InGa3Al4N8 (P3m1); LDA; volume per atom 11.3 A^3/atom
GaB2NAs2 (#156); MS0; volume per atom 13.1 A^3/atom
Hf2SnSSe5 (#8), +3% strain applied along the [010] axis; r2SCAN+D3(BJ); volume per atom 25.9 A^3/atom
LiBiOSe (#129), (001)-plane biaxial strain: -1.5%; PBEsol; volume per atom 17.1 A^3/atom
Sr2ZrFeO6 (Fm-3m); r²SCAN; volume per atom 12.6 A^3/atom
MnVCo6In4 (#12); SevenNet-0 (machine-learned potential); volume per atom 14.2 A^3/atom
Cr3Si-type Nb3Pt; LDA; volume per atom 16.5 A^3/atom; vs experimental value: volume 17.16 Å³/atom (diffraction)
Pb5CdSe6 (#12); PBEsol; volume per atom 27.4 A^3/atom
Cs2Sn2Br4ClI (#38); SevenNet-l3i5 (machine-learned potential); volume per atom 41.1 A^3/atom
Zr2ZnAl (Pmmm); r²SCAN; volume per atom 18.8 A^3/atom
YRhGe3 (#107); PBEsol; volume per atom 18.5 A^3/atom
InB4NP4 (#160); r²SCAN; volume per atom 12.5 A^3/atom
YCoAl2 (Cmcm), +0.5% uniaxial strain along [100]; r2SCAN+SOC; volume per atom 17.7 A^3/atom
Na2TlBiI3Br3 (P1); PET-OMat-S (machine-learned potential); volume per atom 39.9 A^3/atom
Ti3S (#63); LDA; volume per atom 14.2 A^3/atom
AlBSb2 (#115); HSE06; volume per atom 23.2 A^3/atom
RbNaMgO2 (C2/c); MACE-MPA-0 (machine-learned potential); volume per atom 16.5 A^3/atom
ZrMnCoGe (F-43m); GAM; volume per atom 13.6 A^3/atom
ZrTa5Pt2 (#115); SG4; volume per atom 17.3 A^3/atom
LaFeCo2 (#12); PBEsol (remark: doubtful: it relaxed to a cell whose proportions differ from the given one's by over 8%); volume per atom 16.9 A^3/atom
MoRh (P4/mmm); PBEsol; volume per atom 14.3 A^3/atom
LaRu2Ge2N (Fmmm); HISS+SOC; volume per atom 17.1 A^3/atom
ZnV2O6 (C2), +1.5% biaxial strain in the (100) plane; PET-OMat-S (machine-learned potential); volume per atom 14.9 A^3/atom
Ti4Pt4In2BiSb (#82), +4.5% strain applied along the [110] axis; r²SCAN; volume per atom 20.5 A^3/atom
TiMoC (#157); r²SCAN; volume per atom 12.5 A^3/atom
BaLaCuS2Se (#63); PBEsol; volume per atom 25.6 A^3/atom
WPtAg (#129), (001)-plane biaxial strain: -2.4%; EAM (force field); volume per atom 16.2 A^3/atom
Au2Al (#12); r²SCAN; volume per atom 17.1 A^3/atom
TeO3 (Pnnm); r2SCAN+D3(BJ)+SOC; volume per atom 11.7 A^3/atom; vs experimental value: TeO3 (R-3c): volume 11.35 Å³/atom (diffraction)
Nb2WTiSi4 (#25); MACE-MPA-0 (machine-learned potential) (remark: doubtful: it relaxed to a cell whose proportions differ from the given one's by over 8%); volume per atom 15.4 A^3/atom
FePtNi2 (#22); PET-OMat-S (machine-learned potential); volume per atom 12.3 A^3/atom
Ca2AuSb (#123); PBEsol; volume per atom 25.1 A^3/atom